Heusler Ni2TiGa (Fm-3m): calculated and measured properties

Volume: measured: 12.71 Å³/atom (diffraction) | calculated: WC 12.38 Å³/atom; r²SCAN 12.4 Å³/atom; DFT-LDA 11.88 Å³/atom; r2SCANh 12.31 Å³/atom; PET-OMat (a learned potential that was trained on PBE), at its own relaxed structure and not DFT's 12.72 Å³/atom; HSE06+D3 11.85 Å³/atom; revPBE 13.04 Å³/atom; vdW-DF-C09 12.44 Å³/atom; PBE0 12.4 Å³/atom; HSE12s 12.33 Å³/atom; r2SCAN+D3 12.19 Å³/atom; GGA-PBE 12.8 Å³/atom; HSE 12.42 Å³/atom; GGA-PBEsol 12.26 Å³/atom
Lattice constant a: measured: 5.88 Å (diffraction) | calculated: OFR2 5.816 Å; r2SCAN+D4 5.816 Å; BEEF-vdW 5.919 Å; r2SCANh 5.818 Å; HSE 5.835 Å; r²SCAN 5.833 Å; AM05 5.808 Å; PBE0 5.832 Å; DFT-LDA 5.748 Å; GGA-PBE 5.894 Å; GGA-PBEsol 5.809 Å; RPBE 5.946 Å; vdW-DF2 6.029 Å; revPBE 5.932 Å
Formation energy: measured: -170 kJ/mol, or -0.441 eV per atom (formation enthalpy, give or take 0.023, by high-temperature direct reaction calorimetry); -170 kJ/mol, or -0.4405 eV/atom (formation enthalpy, 298 K, direct reaction calorimetry) | calculated: r²SCAN -0.555 eV/atom; revPBE -0.524 eV/atom; PBE0 -0.573 eV/atom; BLYP -0.465 eV/atom; optB88-vdW -0.534 eV/atom; vdW-DF2 -0.419 eV/atom; GGA-PBEsol -0.578 eV/atom; HSE -0.562 eV/atom; GGA-PBE -0.54 eV/atom; MS2 -0.547 eV/atom; rev-vdW-DF2 -0.551 eV/atom; DFT-LDA -0.599 eV/atom; LAK -0.477 eV/atom; r2SCAN+D3 -0.578 eV/atom